ZrS3 (P2_1/m), +0.75% uniaxial strain along [100] by GFN1-xTB (tight binding) (remark: doubtful: it relaxed to a cell whose proportions differ from the given one's by over 8%) -> atomic volume 19 Å^3/atom
Cs2Na3LiBiAs (Pm) by PBEsol -> atomic volume 35 Å^3/atom
Zr2Co3Al (R-3m) by AM05 -> atomic volume 14 Å^3/atom
Ta2O5 (Pmmn), +3% uniaxial strain along [010] by r²SCAN -> atomic volume 14 Å^3/atom; vs observed: unstrained Ta2O5 (Pmmm): volume = 12.73 Å³/atom (diffraction)